Calculated properties

| Formula | Symmetry | System | Functional | Remark | Result | experiment |
|---|---|---|---|---|---|---|
| Ge3N4 | P31c | -1.2% uniaxial strain along [11-20] | DFT-r2SCAN | - | static k value 9.2 | Ge3N4 (phase not stated): static permittivity = 6.5 (film) |
| Ti3RuCd2 | P4/mmm | - | DFT-PBEsol | - | transverse elastic wave velocity in the polycrystal 2.502 km s⁻¹; elastic Debye temperature θD 326.4 K | - |
| Mo4GeSn3 | P-6m2 | - | DFT-r2SCAN | - | V/N 18.1 Å³ per atom | - |
| ZrOTe | P4/nmm | - | DFT-HSE06 | - | calculated direct band gap 1.641 eV | - |
| CsVOBr4 | C2 | - | DFT-HSE06 | - | calculated band gap Eg 1.95 eV | - |
| orthorhombic YInO3 | - | at p = 6 GPa | DFT-HSE06 | - | V/N 12.4 Å³ per atom | YInO3 (P63cm) at ambient pressure: volume = 13.86 Å³/atom (diffraction) |
| RbNbSe3 | Cmc2_1 | - | DFT-PBEsol | - | V/N 27.5 Å³ per atom | - |
| Sr6Ag3AlSn2 | C2 | uniaxial strain ∥ [001]: +2% | DFT-PBEsol | - | V/N 32.2 Å³ per atom | - |
| LaCuTe | P4/nmm | at the lattice parameters of LaAuTe | WC | - | calculated band gap Eg 0.00 eV | - |
| YNi2GeSb | I4mm | - | PET-OMat-S (machine-learned potential) | - | V/N 17.9 Å³ per atom | - |
| Rb2AgF5 | P4/mmm | - | DFT-r2SCAN | - | theoretical density 3.953 g cm⁻³; average nearest-neighbor distance ⟨dNN⟩ 2.270 Å; a-axis lattice constant 5.980 Å; lattice parameter c 4.391 Å; mean bond length between the Ag site and its 6 nearest neighbours 2.063 Å | - |
| RbLiBr2 | Immm | +0.75% uniaxial strain along [100] | DFT-PBEsol | - | V/N 30.7 Å³ per atom | unstrained RbLiBr2 (Cmcm): volume = 31.56 Å³/atom (diffraction) |
| Fe2Pd2Al | R-3m | - | HISS | - | net magnetization 1.33 Bohr magnetons per atom | - |
| RbCN | Pmmn | - | M06-HF | - | calculated direct band gap 12.99 eV | - |
| Sc2CdO4 | R3m | - | DFT-PBEsol | - | B0 152 GPa | - |
| InAg4Sn | C2/m | - | GAM | doubtful: it relaxed to a cell whose proportions differ from the given one's by over 8% | enthalpy of formation -0.05 eV/atom | - |
| PbGe3 | Cmcm | - | PET-MAD-S 1.6 (machine-learned potential) | - | V/N 27.5 Å³ per atom | - |
| wurtzite ZnS | - | +2% biaxial strain in (10-10), no Poisson relaxation | DFT-PBEsol | - | strain-induced change in total energy 6.950 meV per atom; average in-plane stress (tensile positive) 3.412 GPa | - |
| MgZn4SSe4 | I-4m2 | uniaxial strain ∥ [001]: -2% | optB88-vdW | - | strain-induced change in total energy 1.272 meV per atom; uniaxial normal stress (compression negative) -0.833 GPa | - |
| NbVB4 | Pmmm | 1 + 1 superlattice | mBEEF | - | V/N 8.5 Å³ per atom | - |
| AgAlS2 | P6_3/mmc | - | DFT-r2SCAN | - | lowest zone-center optical phonon frequency (negative if imaginary) 17.29 1/cm; mean high-frequency relative permittivity 6.352; direction-averaged n(0) 2.520; ne − no 0.248 | AgAlS2 (chalcopyrite, I-42d): refractive index = 2.3 |
| AgTaF6 | R-3m | - | G0W0+BSE | - | binding energy of the lowest Q = 0 exciton 2.683 eV; n(589 nm) with excitonic effects 1.595 | - |
| Ti2W3C5 | Amm2 | - | DFT-r2SCAN | doubtful | intrinsic resistivity at 300 K 121.6 μΩ cm | - |
| In2CN2O2 | P63/mmc | - | HLE16 | doubtful | harmonic average of the effective mass of holes over crystal directions 1.748 m_e | - |